Calculated properties

According to r²SCAN, β-PbO has a calculated min. direct gap of 2.90 eV. As measured, PbO (P4/nmm) has a smallest direct gap of 2.84 eV (300 K, optical absorption).
According to the Bethe-Salpeter equation for an X-ray absorption spectrum (on r2SCAN's bands), alpha-KrF2 has a Bethe–Salpeter F 1s photoabsorption cross section at the lowest-energy peak of 3.32 Mb.
At the r²SCAN level, Nb2O3F3 (space group C2/c) shows a calculated density of 3.86 g/cm^3, an energy above the lowest-energy combination of other phases of -14 meV/atom, a cohesive energy of 6.14 eV/atom and a total density of states (TDOS) at EF of 0.30 per eV per atom.
According to r2SCAN+U with independent particles and r2SCAN+U's gap, where absorption reaches 1 per μm, perovskite MnTiO3 (remark: by direct transitions alone, 0.12 eV above the indirect gap) has an E(α = 1 μm⁻¹) of 2.14 eV.
At the r²SCAN level, CaDy3CrMn3B16 (space group Pm) shows a ΔHf of -0.6 eV/atom.
At the PBEsol, with HSE06's band energies level, alpha-MgH2 (carriers: electrons) shows an electron mobility μe along the most favorable axis, from full electron–phonon matrix elements of 190 cm²/Vs, a basal-plane electron mobility (tetragonal, trigonal or hexagonal crystal) of 160 cm²/Vs, an electron mobility μn parallel to c (tetragonal, trigonal or hexagonal symmetry) of 190 cm²/Vs, a μ(m*_DOS/m0)^(3/2) for electrons of 230 cm²/Vs, a momentum relaxation time τm of electrons of 48 fs and a magnitude of the thermoelectric power α for electron doping of 10¹⁸ cm⁻³ within that model of 460 μV K⁻¹.
At the r2SCAN, quasi-harmonic to first order level, Th3P4-type La3Se4 shows a r2SCAN-calculated average linear thermal expansivity at room temperature of 16.7 10⁻⁶/K, a linear thermal expansivity α averaged from 300 K to 1000 K using the r2SCAN meta-GGA of 17.2 10⁻⁶/K, a r2SCAN Grüneisen parameter γ at room temperature of 2.16 and an isochoric temperature derivative of pressure at room temperature from r2SCAN of 3.29 MPa/K.
At the r²SCAN level, SrZnSnBi (space group I4/mmm) shows a magnetic moment of 0.0 μB per atom.
At the r2SCAN+rVV10 level, TaZn3 (space group Pm-3m) shows a calculated density of 10.77 g/cm^3, an energy above the lowest-energy combination of other phases of 16 meV/atom, a cohesive energy of 3.43 eV/atom and a total density of states (TDOS) at EF of 0.28 per eV per atom.
At the r2SCAN with the coupling to phonons level, Li2ScTiB6 (space group P-6m2) shows an electronic specific heat coefficient γ calculated with r2SCAN of 8.65 mJ/(mol K²).
According to r²SCAN, Sr3Pb2Ti6SnO18 (space group Amm2) has a bulk modulus B of 67 GPa.
At the r2SCAN+U level, CdV2O6 (space group C2/m) shows a ΔHf of -2.2 eV/atom.